TPSS predicts that the (100) surface of RbKCaH4 (I4mm) (11.0 Å film) has a calculated band gap of 3.38 eV.

DFT (r2SCAN) predicts that the (10-11) surface of BaMg2P2O8 (P-3) (4.0 Å film) has a calculated band gap of 4.90 eV.

DFT (r2SCAN) predicts that AgPt (P4/nmm, #129) has a calculated band gap of 0.00 eV.

mBEEF predicts that Al3PAs2 (P63mc, #186) has a calculated band gap of 2.22 eV.

hybrid DFT (HSE06) gives the (0001) CuNi3Co3 surface (P63/m, #176) (10.0 Å thick) a calculated band gap of 0.00 eV.

hybrid DFT (HSE06) predicts that Cu8In (I4/mmm) has a calculated band gap of 0.00 eV.

DFT (r2SCAN) gives the (110) surface of ZrSnTe4 (Imma) (5.6 Å film) a calculated band gap of 0.00 eV.

r2SCAN+D3(BJ)-ATM predicts that a sheet of Ga4In2Te3S3 (Cm, #8) (layer number N = 1) has a calculated band gap of 1.76 eV.

hybrid DFT (HSE06) gives the (1 1 0) FeSi-type AlPd surface (6.9 Å thick) a calculated band gap of 0.00 eV.

MGGAC predicts that KInTe2 (I4/mcm) has a calculated band gap of 1.98 eV.

HSE12s predicts that the (0 0 1) HfKO3 surface (C2/c, #15) (8.3 Å thick) has a calculated band gap of 4.79 eV.

rev-vdW-DF2 predicts that the (11-20) Ta3HfC2As2 surface (P3m1, #156) (5.0 Å thick) has a calculated band gap of 0.00 eV.

DFT (r2SCAN) predicts that MgAg2SiS4 (Fmm2) has a calculated band gap of 1.98 eV.

HISS gives the (11-20) SnAlBaH surface (P3m1, #156) (9.1 Å thick) a calculated band gap of 0.93 eV.

optB88-vdW gives FeB-type HfSi (Pnma, #62) a calculated band gap of 0.00 eV.

vdW-DF3-opt1 predicts that the (0 1 0) Sn2STe surface (Pmc21, #26) (13.8 Å thick) (remark: doubtful: the cells may differ in a second way, such as a distortion that only some of them made, so their differences needn't come from the stated change) has a calculated band gap of 0.50 eV.

HSEsol predicts that the (0 0 1) CuZr4Se4S4 surface (F-43m, #216) (15.6 Å thick) has a calculated band gap of 0.00 eV.

DFT (r2SCAN) predicts that the (1 0 0) CoGdSi3 surface (I4mm, #107) (6.0 Å thick) has a calculated band gap of 0.00 eV.

OFR2 gives Mo3Rh (Pm-3n) a calculated band gap of 0.00 eV.

DFT (PBEsol) predicts that Cu5Pd4 (Immm, #71) has a calculated band gap of 0.00 eV.

r2SCAN+rVV10 gives InTa3 (Pm-3n, #223) a calculated band gap of 0.00 eV.

DFT (r2SCAN) gives Bi2SbAu3F18 (Immm, #71) a calculated band gap of 0.00 eV.

HISS+SOC gives a (11-20) film of Ga2Au2ScY (~9 Å thick, outermost Au replaced by Hg) a calculated band gap of 0.00 eV.

HSE12s gives AlZn2Cu5 (I4/mmm, #139) a calculated band gap of 0.00 eV.

HISS gives Nb5Mo4Ru (P4/mmm) a calculated band gap of 0.00 eV.

hybrid DFT (HSE06) gives ZnCdSSe (Pmn21, #31) a calculated band gap of 2.21 eV. When Cd0.5Zn0.5S0.5Se0.5 (wurtzite, P63mc) is measured, the band gap is 2.43 eV (film, 300 K, optical transmission).

HISS predicts that the (110) surface of CoPtCu2 (P4mm) (7.5 Å film) has a calculated band gap of 0.00 eV.

hybrid DFT (HSE06) predicts that SnCdS2 (P63mc, #186) has a calculated band gap of 1.56 eV.

hybrid DFT (HSE06) predicts that the (1 0 0) AuFr5Br4 surface (I4/mmm, #139) (10.3 Å thick) has a calculated band gap of 3.05 eV.

r2SCAN+rVV10 predicts that a sheet of Bi2Sb4STe8 (Cm) (1 layer) has a calculated band gap of 0.86 eV.

DFT (r2SCAN) predicts that the (10-11) Ga2Ag2Mg2Ba surface (R-3m, #166) (11.6 Å thick) has a calculated band gap of 0.00 eV.

hybrid DFT (HSE06) gives Cu4Ag3 (I4/mmm, #139) a calculated band gap of 0.00 eV.